PBEsol gives LiCaZrAu in F-43m an isotropic shear modulus μ (Hill approximation) of 31.35 GPa, a Young's modulus (Voigt–Reuss–Hill average) of 81.67 GPa, a second-order elastic constant C$_{11}$ of 106.1 GPa, a second-order elastic constant C$_{12}$ of 50.34 GPa, a second-order elastic constant C$_{44}$ of 33.89 GPa and a Poisson's ratio from the Hill-averaged bulk and shear moduli of 0.303.
HISS predicts that rutile-type RuO$_{2}$ (+1% biaxial strain in the (110) plane) has a computed band gap of 0.00 eV. Measurements on unstrained RuO2 (P42/mnm) find a band gap of 0 eV (a metal, no gap).